Computed values

As measured, PbS (Fm-3m) has a volume of 25.86 Å³/atom (120 K, diffraction). Within r²SCAN, B1 PbS is found to have a cell volume per atom of 26.7 Å3/atom.

Measurements on O3 Pb1 Zr1 (Pbam) find a volume of 14.27 Å³/atom (100 K, diffraction). O3 Pb1 Zr1 [P4mm] was studied in LDA, where its cell volume per atom equals 14.0 Å3/atom.

O1 Pt1 Te1 [P3m1] was studied in GGA-PBE, where its G$_{Hill}$ equals 18.90 GPa, its E$_{Hill}$ equals 53.00 GPa, its elastic stiffness coefficient c$_{11}$ equals 177.6 GPa, its elastic stiffness coefficient c$_{12}$ equals 80.16 GPa, its elastic stiffness coefficient c$_{13}$ equals 61.58 GPa and its elastic stiffness coefficient c$_{33}$ equals 97.37 GPa.

Experimentally, unstrained CrTe (NiAs type, P63/mmc) has an ordered moment of 2.45 μB (for Cr). NiAs-type CrTe [P63/mmc] (-3% biaxial strain in the (0001) plane, other dimensions held) was studied in LDA, where its DOS within ~0.2 eV of E$_F$ equals 0.752 states/eV per atom, its avg. Fermi velocity v$_F$ equals 3.573 10⁵ m/s, its near-E$_F$ spin polarization equals 23.90 % and its max. atomic spin moment m$_s$ equals 3.366 μ_B.